DFT results

ordered BeSe0.5S0.5 in R3m
functional: DFT-r2SCAN
volume: 16 A^3/atom

ZnSe
functional: DFT-r2SCAN
volume: 23 A^3/atom
experiment: volume = 22.55 Å³/atom (diffraction)

ZrTi2S in Cmcm
functional: DFT-r2SCAN
volume: 16 A^3/atom

SiC4H8Br4 in P21/m
functional: DFT-r2SCAN
volume: 20 A^3/atom